Calculated properties

* γ-CuBr(110), film thickness 15.8 Å: DFT-r2SCAN (remark: doubtful: the cells may differ in a second way, such as a distortion that only some of them made, so their differences needn't come from the stated change) electron affinity 4.01 eV
* TiMoC₂(11-20) (R-3m, no. 166), film thickness 4.5 Å: DFT-r2SCAN DOS near E_F (about ±0.2 eV) 0.371 states/eV per atom
* GaAl₇ (R-3m, no. 166): DFT-PBEsol DOS near E_F (about ±0.4 eV) 0.378 states/eV per atom
* CuSe (P4/nmm), sheet, 2 layers: PBE+D3(BJ) nearest-neighbor distance averaged over all atoms 2.426 Å, height difference Δz between the highest and lowest atoms 8.548 Å, average spacing between neighboring layers 5.362 Å
* W₂Se₃S, sheet: HSEsol theoretical max. energy gap near E_F 2.279 eV, theoretical E_gap (HOMO-LUMO) 2.279 eV
* zinc-blende HgTe(110), film thickness 14.1 Å: DFT-PBE nearest-neighbor distance averaged over all atoms 2.826 Å, separation of the film's two opposite outermost atomic planes 12.23 Å, shortest nearest-neighbor distance 2.808 Å
* MgGe2Br6 (P-3m1): rVV10 a-axis lattice constant 3.988 Å, lattice parameter c 18.96 Å
* HfSiC₂ (P3m1, no. 156), Ga-on-Si substitution (Ga_Si) (site 1 of 2), 1 in every 8 substituted: RPBE (remark: doubtful: it includes the strain energy of another functional's geometry) energy of substitution 1.80 eV
* ZrPtGe₂(100) (Pmn2₁, no. 31), film thickness 8.2 Å: DFT-PBE WF 4.09 eV
* β-InSe (P63/mmc), sheet, 3 layers: r2SCAN+D3(BJ)-ATM CBM effective mass 0.16 mₑ
* Fe₂PtNi₉ (Cmmm, no. 65): MACE-MPA-0 (machine-learned potential) ΔH_f -0.07 eV atom⁻¹
* β-Ag₂Se: DFT-r2SCAN a-axis lattice constant 4.443 Å, unit-cell edge length b 7.072 Å, lattice parameter c 7.679 Å [experiment: a = 4.35, b = 7.075, c = 7.769 Å (powder X-ray diffraction, on the paper's own axes)]
* wurtzite CdS (P63mc), (10-10) surface, 14.3 Å film: DFT-PBEsol theoretical direct band gap 1.324 eV [experiment: bulk CdS (P63mc): band gap = 2.5 eV]
* Ca₂Be₄As₃P (P1, no. 1): DFT-r2SCAN a-axis lattice constant 3.840 Å, unit-cell edge length b 6.653 Å, lattice parameter c 7.758 Å
* MgZn₂O₃ (R3, no. 146), Al-on-Zn substitution (Al_Zn) (site 2 of 2), 1 in every 8 substituted: DFT-r2SCAN energy of substitution -2.30 eV
* Ga₃AlO₆ (Cm, no. 8), In-on-Ga substitution (In_Ga) (site 3 of 3), 1 in every 9 substituted: DFT-r2SCAN (remark: doubtful: it includes the strain energy of another functional's geometry) energy of substitution 1.62 eV